H2PbCr2As2O10 [C2/m] by DFT-PBE => largest spin moment on one atom 2.817 μB
LiFeS2O8 [C2/m], at 2 GPa by PBE+U => largest spin moment on one atom 4.254 μB [experimental value: LiFeS2O8 (P21/c) at ambient pressure: ordered moment = 4.33 μB (for Fe, 1.85 K, neutron powder diffraction)]
CdCuAl4O8 [F-43m] by DFT (LDA) => largest spin moment on one atom 0.580 μB
MgCuO3 [R-3] by AM05 => largest spin moment on one atom 0.363 μB
MnTiO2Br2 [Pmm2] by DFT (LDA) => largest spin moment on one atom 3.893 μB
MnSe (manganese selenide) [R-3m] by DFT (LDA) => largest spin moment on one atom 4.101 μB
Zr3MnO8 [Fmm2] by PBE+U => largest spin moment on one atom 3.190 μB
Cu3VI6O18 [P-1] by PBE+U => largest spin moment on one atom 1.890 μB
IrV2RuO6 [R3] by DFT-HSE06 (remark: doubtful) => largest spin moment on one atom 1.862 μB
SrCo2As2O8 [P-1] by PBE+U => largest spin moment on one atom 2.720 μB
CaV4Ag3O12 [Im-3] by DFT-r2SCAN => largest spin moment on one atom 0.610 μB
Cr11Mn4Ge5 [R-3m] by DFT-PBE => largest spin moment on one atom 1.780 μB
EuSrAsI [R3m] by WC => largest spin moment on one atom 6.790 μB
MnCr2O4 (manganese chromite) [F-43m], +1% biaxial strain in the (001) plane by DFT-r2SCAN => largest spin moment on one atom 3.948 μB
Ca3Fe2W2O12 [Pm] by PBE+U => largest spin moment on one atom 4.320 μB
HfMn2Pd9 [R-3m] by DFT-PBE => largest spin moment on one atom 3.960 μB
La3Ni8Sn4 [P63mc] by DFT-PBE => largest spin moment on one atom 0.000 μB
Ca2Mn2N [P4/mmm], +0.5% biaxial strain in the (001) plane by DFT-PBEsol (remark: doubtful: differences from other cells or methods may come from unequal k-meshes, smearings or other settings) => largest spin moment on one atom 3.874 μB
Na5CoSO2 [P4/mmm], -1.5% biaxial strain in the (001) plane by revTPSS => largest spin moment on one atom 1.767 μB
PdCrO2 [C2/m], -3% uniaxial strain along [010] by HSE03 => largest spin moment on one atom 2.321 μB [experimental value: unstrained PdCrO2 (delafossite, R-3m): ordered moment = 2.2 μB (single crystal, for Cr, 2 K, single-crystal neutron diffraction)]
VNi12Ga3 [P4/mmm] by DFT-PBE => largest spin moment on one atom 0.260 μB
LiNi2AlO4 [P4/nmm] by PBE+U => largest spin moment on one atom 1.750 μB
MnSnCl6 [R3], +2% biaxial strain in the (0001) plane by DFT (LDA) => largest spin moment on one atom 4.719 μB
rutile nickel fluoride, +2.4% biaxial strain in the (001) plane by LAK => largest spin moment on one atom 1.759 μB [experimental value: unstrained NiF2 (rutile, P42/mnm): ordered moment = 1.99 μB (powder, for Ni, neutron diffraction)]